- monoclinic MgO4W: r²SCANh calculated minimum direct band gap 4.806 eV [experimental value: band gap 4.06 eV (wolframite, monoclinic)]
- In3PBi2 (space group P3m1): PET-MAD-S 1.6 (machine-learned potential) (remark: without LO-TO splitting) top zone-centre optical mode 286 cm-1